With DFT (PBEsol), we obtain for a neutral Zn monovacancy in ordered Mg$_{0.75}$Zn$_{0.25}$S (space group Pm-3m) (periodic cell with 32 atoms) a calculated widest gap in the density of states around E$_{F}$ of 1.664 eV and a calculated highest occupied to lowest unoccupied eigenvalue gap of 0.000 eV.

With MACE-MPA-0 (machine-learned potential), we obtain for OsO2 (space group P42/mnm) an average volume per atom of 10.9 Å^3/atom. When it is measured, the volume is 10.75 Å³/atom (diffraction).

With HSE06 hybrid DFT, we obtain for a neutral S monovacancy in a sheet of molybdenum disulfide (biaxial strain ε$_{∥}$ = -2.4%, cell size 36 atoms) (remark: doubtful) an electron affinity χ of 4.52 eV.

With DFT-LDA, we obtain for tantalum carbide (space group F-43m) an average volume per atom of 13.6 Å^3/atom. When TaC (Fm-3m) is measured, the volume is 11.04 Å³/atom (diffraction).